| compound | symmetry | case | functional | calculated direct band gap [eV] | observed |
|---|---|---|---|---|---|
| wolframite-type MgWO4(010) surface | - | 5.8 Å slab | PBEsol | 3.946 | bulk MgWO4 (wolframite, P2/c): band gap = 4.06 eV (direct, optical absorption) |
| monoclinic ZrO2(010) surface | P21/c | 10.5 Å slab | LDA | 2.161 | bulk ZrO2 (monoclinic, P21/c): smallest direct gap = 5.3 eV (electron energy loss spectroscopy) |
| Sb2S3 | P-3m1 | free-standing 2D crystal, 1L | HSE06@PBE | 1.411 | bulk Sb2S3 (Pnma): smallest direct gap = 1.72 eV (single crystal, optical absorption) |
| Al2CTe(11-20) surface | R3m | 10.8 Å slab | PBE0 | 1.939 | - |
| BN | P-6m2 | free-standing 2D crystal, 2L | HSE06 | 5.950 | BN (hexagonal (h-BN), P63/mmc): smallest direct gap = 6.45 eV (film, doped, 300 K, photocurrent excitation spectroscopy) |
| SiO2(100) surface | Pna21 | 5.1 Å slab | HSE06@PBE | 7.501 | bulk SiO2 (P42/mnm): optical gap = 8.75 eV (single crystal, 290 K, optical absorption threshold) |
| ZnSiN2(11-20) surface | R3m | 9.2 Å slab | AM05 | 1.198 | - |
| h-ScN(11-20) surface | P63/mmc | 5.5 Å slab | HSE03 | 1.679 | bulk ScN (rock-salt, Fm-3m): smallest direct gap = 2.1 eV |
| SnGeS2 | P21/m | sheet, 2 layers | rev-vdW-DF2 | 1.141 | - |
| W2MoS6 | Cm | free-standing 2D crystal, 1L | HSE06@PBE | 2.450 | - |
| α-Al2O3 | R-3c | (0001) surface, 6.6 Å film | HSE06@PBE | 6.586 | bulk Al2O3 (sapphire, R-3c): band gap = 9.0 eV |
| 4H-SiC(10-10) surface | P63mc | H-passivated thin film, t = 5.3 Å | HSE06@PBE | 4.216 | bulk SiC (cubic, F-43m): smallest direct gap = 6.0 eV (300 K) |
| Li2VO2F(110) surface | C2/m | 7.9 Å slab | PBEsol | 0.475 | - |
| BAs | P63/mmc | free-standing 2D crystal, 2L | LDA | 0.279 | bulk BAs (zinc blende, F-43m): smallest direct gap = 4.12 eV (300 K, spectroscopic ellipsometry) |
| Nb2SeS3Br4 | Cm | free-standing 2D crystal, 1L | HSE06@PBE | 2.305 | - |
| ScAlCTe | R3m | - | HSE03 | 1.413 | - |
| Sn3S2Se4 | Cm | - | HSE06@PBE | 1.504 | - |
| diamond cubic Si(111) surface | Fd-3m | H-passivated thin film, t = 15.8 Å | PBEsol | 1.542 | bulk Si (Fd-3m): smallest direct gap = 3.37 eV (0 K, at Gamma point) |
| MoSTe | R3m | - | HSE06@PBE | 2.088 | - |
| Ga3As2P(100) surface | I-4m2 | 8.0 Å slab | PBE0@PBE | 2.816 | - |
| ordered GaP0.5Sb0.5(11-20) surface | P3m1 | 4.1 Å slab | PBEsol | 1.585 | - |
| ordered Sn0.5Ge0.5Se0.25Te0.75(010) surface | Cm | 10.8 Å slab | LAK | 0.838 | - |
| InAlO3(10-10) surface | P63/mmc | 11.3 Å slab | LDA | 1.324 | - |
| rutile SnO2(001) surface | - | 6.4 Å slab | PBE0@PBE | 3.157 | bulk SnO2 (P42/mnm): band gap = 3.6 eV (bulk) |
| Mg2PBr(11-20) surface | R3m | 4.2 Å slab | PBE0@PBE | 3.569 | - |
| Pb4SnSe4Te(11-20) surface | R3m | 6.5 Å slab | PBEsol | 0.530 | bulk Pb4SnSe4Te (alloy, Fm-3m): band gap = 0.14 eV (300 K, handbook value) |
| ordered Mg0.25Zn0.75O(010) surface | Cm | 6.5 Å slab | PBEsol | 1.800 | Mg0.25Zn0.75O (alloy, wurtzite, P63mc): band gap = 3.8 eV (film, 300 K, optical absorption) |
| In2GaAs2Sb(100) surface | Imm2 | 8.8 Å slab | HSE06 | 1.495 | - |
| Ga2CS(11-20) surface | R3m | 7.0 Å slab | PBEsol | 1.204 | - |
| ordered AlAs0.5Sb0.5 | R3m | - | PBE | 0.361 | - |
| Mg4ZnO5 | Immm | - | HSE06@PBE | 5.469 | - |
| 3C-AlN(110) surface | - | 12.4 Å slab | PBE+D3 | 3.002 | AlN (F-43m): smallest direct gap = 5.93 eV (film, spectroscopic ellipsometry) |